Computed values

## Zn₂TeS in Pna2₁
r2SCANh results
remark: without LO-TO splitting
highest phonon wavenumber at q = 0 (without LO–TO splitting): 308 cm-1

## InP (indium monophosphide)
r2SCAN results
mean atomic volume: 25.8 Å³ per atom
lab value: volume = 25.41 Å³/atom (diffraction)

## Mg₂NbO₂F₃ in Pmn2₁
r2SCAN results
mean atomic volume: 10.9 Å³ per atom

## ReRuAl (210) in P4mm
PBEsol results
workfunction: 4.64 eV

## Hf₃RuOs₂ in P3̄m1
PBEsol results
phonon-limited resistivity along the most conductive direction at 300 K, including spin-orbit coupling: 4.54 micro-ohm cm
ρ_max/ρ_min over crystal directions (SOC included): 1.00
Ziman resistivity ρe-ph at T = 77 K with spin-orbit coupling (SOC): 0.65 micro-ohm cm
temperature coefficient of resistivity (TCR) due to electron-phonon scattering at 300 K, including spin-orbit interaction: 0.365 % per K
τ_Drude (300 K, SOC): 57.6 fs
Drude plasma frequency ωp from PBEsol with SOC: 4.33 eV

## MgTe in R3m
Meep, on r2SCAN with the gap of HSE06 results
polarization extinction ratio (PER) of the wire grid at 193 nm: 26.5 dB
WGP transmission T (λ = 193 nm): 29 %

## Pa₃Tc₂RhSn₃ in C2/m
r2SCAN results
total magnetic moment per atom: 0.00 μB per atom

## HfZr3N4 in P3m1
r2SCAN results
total magnetic moment per atom: 0.00 μB per atom

## Ti₂CuAl₅ in P4/mmm, spin-orbit: if heavy
r2SCAN results
r2SCAN resistivity of a square wire of width 8 nm at 300 K, including any spin-orbit correction: 26.3 micro-ohm cm

## NiMn(BO3)2 in R-3
r2SCAN+U results
largest site-resolved magnetic moment: 2.60 μ_B
magnetisation μ0M: 0.14 T
energy gain of the FM state over the most stable alternative spin configuration: -3 meV per magnetic atom

## BaCa₄Se₅ in R3̄m, temperature: 300, bands: hse06, carriers: holes, doping: 19
derived from HSE06 and from r2SCAN's bands fitted to HSE06's (with spin-orbit coupling) results
calculated Eg^SOC: 2.53 eV

## MgTa2O6 in P42/mnm
r2SCAN results
total magnetic moment per atom: 0.00 μB per atom